Simulation summary

Calculations on NiPtW2 (space group Pmmm) with EAM (force field) (remark: without LO-TO splitting) yield a highest optical phonon frequency at Γ of 213 cm-1.
Calculations on MgSiN2 (space group R3m) with LDA (remark: without LO-TO splitting) yield a highest optical phonon frequency at Γ of 1063 cm-1. In the lab, MgSiN2 (wurtzite-derived orthorhombic, Pna21) shows a highest zone-centre phonon of 1026 cm⁻¹ (powder, Raman).
Calculations on MnWB8 (space group P2/m) with PET-OMat-S (machine-learned potential) (remark: without LO-TO splitting) yield a highest optical phonon frequency at Γ of 940 cm-1.
With PET-OMAD-S (machine-learned potential), we obtain for ZnAgMg2 (space group Fm-3m) (at 8 GPa) (remark: without LO-TO splitting) a highest optical phonon frequency at Γ of 291 cm-1.